First-principles data

trigonal Ta<sub>2</sub>CoO<sub>6</sub> in P321, No. 150 | r2SCAN+U | V/N: 11.1 Å^3/atom; vs measured: Ta2CoO6 (P42/mnm): volume = 11.43 Å³/atom (diffraction)
rhombohedral Co<sub>2</sub>Se<sub>3</sub> in R-3c, No. 167 | DFT-r2SCAN | V/N: 16.5 Å^3/atom
tetragonal Ru<sub>2</sub>CoHfC in P4/mmm, No. 123 | DFT-r2SCAN | V/N: 12.7 Å^3/atom
orthorhombic U<sub>2</sub>Co<sub>3</sub>O<sub>8</sub> in Pnnm, No. 58 | r2SCAN+U | V/N: 12.5 Å^3/atom; vs measured: volume = 12.45 Å³/atom (diffraction)